DFT results

Compound & Symmetry & Case & observed & Method & Volume [Å³ per atom] \\
\hline
monoclinic Ni2Ru & P2/m, #10 & - & - & MACE-MPA-0 (machine-learned potential) & 12 \\
triclinic GaSe2 & P1, #1 & +0.8% uniaxial strain along [100] & - & PET-OMat-S (machine-learned potential) & 27 \\
cubic CuSnSb & F-43m, #216 & - & - & sX-LDA & 23 \\
monoclinic C34H16 & P21/c, #14 & -2.25% biaxial strain in the (001) plane & unstrained C34H16 (P21/c): volume 9.23 Å³/atom (100 K, diffraction) & r2SCAN+D3(BJ) & 9 \\